Compound; Space group; Case; Theory; Remark; Result; experimental value
Ti2ZrBa3O9; P4mm, tetragonal; -; PBEsol; -; ΔHf -3.30 eV/atom; -
OsNa2Cl3Br3; Fmm2, orthorhombic; -; PBEsol; -; "electronic density of states near the Fermi level (within about 0.2 eV) 0.513 states/eV per atom; spin polarization around the Fermi energy -95.77 %; largest atomic spin magnetic moment 1.293 μ_B"; -
Ag6AuPd; P4/mmm, tetragonal; -1.6% (001) biaxial strain; LAK; -; atomic volume 18.6 A^3/atom; -
LaYO3 (lanthanum yttriate); P3m1, trigonal; -; PET-OMAD-S+D3(BJ) (machine-learned potential); without LO-TO splitting; highest-frequency Γ mode without LO–TO splitting 465 1/cm; -
ZrTiO4 (zirconium titanate); P4/nbm, tetragonal; -; PBE; -; electron band mass 3.18 mₑ; -
InSb3Se3Te3; R3m; -; PET-OMat-S+D3(BJ) (machine-learned potential); -; compression modulus 40 GPa; -
Al2CoNi; R3m, rhombohedral; -; PET-OMat-S (machine-learned potential); -; ΔHf -0.10 eV/atom; -
TiSi2; Fm-3m; -; PBEsol; -; total magnetic moment per atom 0.06 μ_B/atom; -
ZnCdMg2Se4; P3m1, trigonal; -; PBEsol; -; atomic volume 25.7 A^3/atom; -
SnTiSr2O6; I4/m, tetragonal; -; PBEsol; -; "length of lattice vector a 5.577 Å; c-axis lattice parameter 8.024 Å; mass density 5.825 g cm⁻³; mean distance to the closest neighbouring atom 2.089 Å"; -
In2Ni3; R-3m, rhombohedral; -; PBEsol; -; calculated VBM–CBM gap 0.00 eV; -
SnAgF6; P-1, triclinic; -; SevenNet-l3i5 (machine-learned potential); doubtful: it relaxed to a cell whose proportions differ from the given one's by over 8%; atomic volume 16.4 A^3/atom; volume = 14.73 Å³/atom (diffraction)
Hf2ScKO6; Amm2, orthorhombic; -; PBE; -; mh* (harmonic average over directions) 1.824 mₑ; -
ReHfSi; P-62m, hexagonal; -; PET-OMat-S (machine-learned potential); -; ΔHf -0.78 eV/atom; -
Ti2SiGe; C2/m, monoclinic; -; LAK; -; atomic volume 15.5 A^3/atom; -
Zr2N2ClBr; Pmm2, orthorhombic; +0.8% (001) biaxial strain; PBE+D3(BJ); -; "distance from N to its farthest first-shell neighbor 2.152 Å; strain perpendicular to the (001) plane -0.780 %"; -
TaRe; Cmmm; +1% uniaxial strain along [010], other dimensions held; r2SCAN; -; calculated VBM–CBM gap 0.00 eV; -
CuRuTaTi; F-43m, cubic; at 2 GPa; PBE; without LO-TO splitting; highest-frequency Γ mode without LO–TO splitting 221 1/cm; -
As; -; sheet; PBEsol; -; in-plane ⟨Y2D⟩ 54.60 N/m; -
Ni5Co4Fe2Mn; Pmm2, orthorhombic; -; MEAM (force field); -; atomic volume 11.2 A^3/atom; -
GaScN2; Pmmn, orthorhombic; -; MS2; -; ΔHf -1.06 eV/atom; -
NbTa3HfC5; Imm2, orthorhombic; -; rSCAN; -; electronic density of states near the Fermi level (within about 0.2 eV) 0.273 states/eV per atom; -
Sn2HfSr3O9; P4/mmm, tetragonal; -; r2SCAN; -; atomic volume 13.6 A^3/atom; -
Ti2ScKO6; P4/mmm, tetragonal; using the KScHf2O6 cell parameters; r2SCAN; -; calculated smallest direct gap 2.018 eV; -